Computed values

monoclinic Cd4S2TeSe (#6) by DFT (PBE) → energy of mixing ΔE_mix (reference states: Cd2SSe and Cd2STe, both in space group P3m1) 2.062 meV per atom
tetragonal ordered PbS0.4Se0.6 (#139), (100) facet, d_slab = 4.3 Å by DFT (PBEsol) → electron affinity χ 3.3 eV
trigonal WMoS2Te2 (#156), neutral Te monovacancy (next to 3 Mo), pure-element reservoirs, 24-atom supercell by PET-OMat-S (machine-learned potential) (remark: doubtful: it includes the strain energy of another functional's geometry) → energy of formation 1.9 eV
monoclinic ordered Al0.5Ga0.5As (#8) by DFT-LDA → a 6.881 Å, unit-cell parameter b 11.91 Å, c lattice constant 6.542 Å
WMoSi4 (P21/m), (010) surface, 6.8 Å film by DFT (PBEsol) → density of electronic states g(E) within roughly 0.2 eV on either side of the Fermi level 0.616 states/eV per atom
monoclinic K2Na3Ag3Se4 (#8) by PBE+D3 → CBM effective mass 0.25 m0
tetragonal ordered ZnSe0.2Te0.8 (#82) by DFT (PBEsol) → CBM effective mass 0.08 m0
rhombohedral NiPt (#166), Ir incorporated on the Pt sublattice, 1-in-16 replacement by DFT-LDA (remark: doubtful) → cell spin magnetic moment 14.04 Bohr magnetons
CuPt-type In0.5Ga0.5P, (11-20) facet, d_slab = 4.0 Å by DFT (r2SCAN) (remark: doubtful: it includes the strain energy of another functional's geometry) → specific surface energy 0.6 J/m2
K2TaNbO6 (Pm), Hf substituting for Nb, 1 in 4 by DFT (PBEsol) (remark: doubtful) → cell spin magnetic moment 0.385 Bohr magnetons, largest local magnetic moment (spin contribution) 0.033 Bohr magnetons
monoclinic Ge2Sb2Te5 (#8), (010) facet, d_slab = 12.0 Å by DFT (PBEsol) → electron affinity χ 4.2 eV
orthorhombic PbO (#31), two-dimensional crystal, 4-layer-thick film by DFT-LDA → ionization potential 4.9 eV
3R-MoSe2, two-dimensional crystal, 2-layer-thick film by PBE0@PBE → calculated band-gap energy 2.3 eV; vs experiment: MoSe2 (R3m): optical gap = 1.54 eV (nanostructure, 1 layer, photoluminescence)
rhombohedral CsMgCl3 (#166) by DFT (PBE) (remark: doubtful: it includes the strain energy of another functional's geometry) → ΔE_f -2.0 eV/atom
monoclinic ordered SnSe1.25S0.75 (#8), two-dimensional crystal, 1-layer by r²SCAN+D3(BJ) (remark: doubtful) → ionization potential 6.4 eV
Mg3ZnO4 (Pmm2), N substituting for O (site 4 of 4), 1 in 16 by DFT (PBEsol) (remark: doubtful: the moment doesn't fit the electron count, so bands are partly filled on this k-mesh) → cell spin magnetic moment 0.515 Bohr magnetons, largest local magnetic moment (spin contribution) 0.167 Bohr magnetons